DFT results

| Compound | Symmetry | System | Theory | Remark | Magnetization M [μ_B/atom] | observed |
|---|---|---|---|---|---|---|
| U2ReAl3 | P6_3/mmc | - | mBEEF | - | 0.81 | - |
| Ni4Cu3 | I4/mmm | (100)-oriented surface, 4.9 Å thick layer | HSE12s | - | 0.56 | - |
| Fe4ZnGa | C2/m | (010)-oriented surface, 4.0 Å thick layer | PBEsol+SOC | - | 1.74 | - |
| Cs4RuO4 | I4/m | (100)-oriented surface, 17.0 Å thick layer | WC | not the ground state | 0.22 | - |
| ZrTiAg | - | (100) film, about 9 Å thick, with Li for the outermost Ag | HSE06 | - | 0.26 | - |
| rutile molybdenum dioxide | P4_2/mnm | (110)-oriented surface, 6.5 Å thick layer | PBEsol | - | 0.05 | - |
| Pt6Ni5Si | Cmmm | (010) surface, 5.8 Å film | r²SCAN | - | 0.50 | - |
| FeCo4 | I4/m | (110)-oriented surface, 13.2 Å thick layer | WC | - | 1.97 | - |
| NaMn3O6 | C2/m | (010)-oriented surface, 4.2 Å thick layer | r2SCAN+rVV10 | - | 1.00 | - |
| Fe2Co | I4/mmm | (110) surface, 9.9 Å film | HSE12s | doubtful: the cells may be in different spin or electronic states, so their differences needn't come from the stated change | 2.71 | - |
| K2NiF4-type Sr2VO4 | - | - | rev-vdW-DF2 | doubtful: differences from other cells or methods may come from unequal k-meshes, smearings or other settings | 0.12 | - |
| gadolinium ditelluride | P4/nmm | - | PBEsol+SOC | - | 2.30 | - |
| CeIr2Ge2 | P4/nmm | (100)-oriented surface, 8.4 Å thick layer | PBEsol | - | 0.01 | - |
| CuAg2Ni3O6 | C2/m | - | PBEsol | doubtful: it relaxed to a cell whose proportions differ from the given one's by over 8% | 0.21 | - |
| RhMnSe4 | P-1 | - | BEEF-vdW | - | 0.45 | - |
| FGT | P6_3/mmc | freestanding sheet, 2 layers thick | rVV10 | - | 1.07 | - |
| MnCoPtAl | F-43m | (110)-oriented surface, 4.2 Å thick layer | r²SCAN | - | 1.45 | - |
| FeIrMnAl | F-43m | - | PBEsol | - | 1.45 | - |
| L10 CoPt | - | - | WC | - | 1.11 | net moment 1.2 μB/atom |
| Cs2MoOF5 | - | (100) film, about 10 Å thick ({110} on the underlying cubic axes), with Cl for the outermost F | vdW-DF-cx | - | 0.11 | - |
| Sr2CuFeO3S | P4/nmm | (100) surface, 7.7 Å film | PBEsol | doubtful: a reported test of magnetic order or of stability may not show what is said of it | 0.55 | - |
| DyNiSb2 | P4/nmm | (100)-oriented surface, 4.3 Å thick layer | PBEsol+SOC | - | 1.13 | - |
| Ce2Pd2In | P4/mbm | (100)-oriented surface, 3.8 Å thick layer | PBEsol+SOC | doubtful | 0.47 | - |
| La3FeC3 | Cmcm | (100) surface, 8.6 Å film | r²SCAN | - | 0.36 | - |